Task: estimate the PBEsol result for 2H delafossite copper gallium oxide (uniaxially strained by -1% along [0001]).
Answer: lowest zone-centre optic mode frequency (negative when imaginary) 50.19 1/cm, average high-frequency dielectric constant 5.893 and n_avg (long-wavelength limit, mean over directions) 2.428

Measurements on unstrained P (black phosphorus (orthorhombic), Cmce) find a band gap of 0.33 eV (4.4 K, scanning tunneling spectroscopy).
Q: What does HSE12s give for A7 P (R-3m) (-3% biaxial strain in the (0001) plane)?
A: The computed VBM–CBM gap is 0.00 eV.

Task: estimate the PBEsol result for GaLiSTe (Cc, No. 9) (remark: without LO-TO splitting).
Answer: highest optical phonon frequency at Γ 382 1/cm

Q: What does PET-OMat-S (machine-learned potential) give for NaAlS2 (R-3m)?
A: The E_f is -0.95 eV/atom.

Q: What does LDA give for AgMn2SbTe4 (I-42m, No. 121) (remark: not the ground state)?
A: The net magnetic moment μ is 1.23 Bohr magnetons per atom.

Q: What does PBEsol give for BaFeO6Rh (P312, No. 149) (pressure: 4.5 GPa) (remark: doubtful)?
A: The cell length a is 5.039 angstrom, the lattice parameter c is 5.370 angstrom, the mass per unit volume is 5.513 g/cm3, the mean nearest-neighbour distance is 1.915 angstrom, the distance from oxygen to the closest atom in its first coordination shell is 1.820 angstrom and the first-shell O bond distance (max.) is 1.917 angstrom.

Q: What does HSE06 give for K5CuBi2 (R-3m)?
A: The computed VBM–CBM gap is 0.72 eV.

Q: What does r2SCAN+D3(BJ) give for n-decane (C10H22)?
A: The conduction-band effective mass is 2.63 m0.

Q: What does PBEsol give for La3PtPd8 (R-3m)?
A: The mean density of states in a window of roughly ±0.4 eV centred on EF is 0.578 states/eV per atom, the Voigt–Reuss–Hill shear modulus is 41.96 GPa, the modulus of elasticity (Hill average) is 114.4 GPa, the second-order elastic constant C11 is 210.7 GPa, the second-order elastic constant C12 is 121.3 GPa and the second-order elastic constant C13 is 92.92 GPa.

Q: What does PET-OMat-S (machine-learned potential) give for CdMg2Se4Zn (I-42m, No. 121)?
A: The lowest zone-centre optic mode frequency (negative when imaginary) is 61.85 1/cm.

Q: What does LDA give for N4Sc2TaZr (P2/m, No. 10)?
A: The computed VBM–CBM gap is 0.00 eV.

Task: estimate the r2SCAN result for CoPtZrSi2 (F222).
Answer: E_f -0.84 eV/atom

Q: What does LMBJ give for BaBiHgNa (F-43m, No. 216)?
A: The conduction-band effective mass is 0.22 m0.

Q: What does r2SCAN give for Ge3Mg6Si (Amm2, No. 38)?
A: The mean density of states in a window of roughly ±0.4 eV centred on EF is 0.274 states/eV per atom.

Task: estimate the PBEsol result for B3Ga4P7 (Imm2, No. 44) (same cell size and shape as Al4B3P7).
Answer: conduction-band effective mass 0.33 m0

Q: What does r2SCAN+D3(BJ) give for C16H8O3 (P2_12_12_1, No. 19)?
A: The E_f is -0.11 eV/atom.

Task: estimate the PBEsol result for ClI2Na3 (Imm2, No. 44).
Answer: E_f -1.46 eV/atom

Task: estimate the PBEsol result for LaAu6Si2 (P4/mmm) (+1.6% biaxial strain in the (001) plane).
Answer: mean density of states in a window of roughly ±0.2 eV centred on EF 0.377 states/eV per atom and mean in-plane stress (negative in compression) 0.510 GPa

Q: What does vdW-DF-cx give for MnO4Rh (P2_1, No. 4)?
A: The computed VBM–CBM gap is 0.00 eV.

Q: What does EAM (force field) give for Al3Co4Ta (I4/mmm, No. 139)?
A: The V/N is 13.6 Å³ per atom.

Task: estimate the SCAN result for BaIr (Pnma, No. 62) (remark: doubtful: it includes the strain energy of another functional's geometry).
Answer: E_f -0.31 eV/atom

In experiments on Ag2ZnSnS4 (pirquitasite, I-4), the density is 4.822 g/cm³ (calculated from X-ray cell, X-ray diffraction).
Q: What does r2SCAN give for silver zinc tin sulfide (Ag2ZnSnS4) (P-42c, No. 112)?
A: The mass per unit volume is 4.779 g/cm3, the mean nearest-neighbour distance is 2.411 angstrom, the cell length a is 5.803 angstrom, the lattice parameter c is 10.90 angstrom and the mean distance between the silver site and the 4 closest atoms is 2.541 angstrom.

Q: What does BLYP give for alpha-Ti3Au (Pm-3m)?
A: The lowest zone-centre optic mode frequency (negative when imaginary) is 121.2 1/cm.

Experimentally, MgO4Zn3 (alloy, P63mc) has a band gap of 3.83 eV (film, optical absorption).
Q: What does HSE06 give for MgO4Zn3 (Pmc2_1, No. 26) (+3% shear, axes [010] and [001])?
A: The computed minimum direct energy gap is 3.017 eV.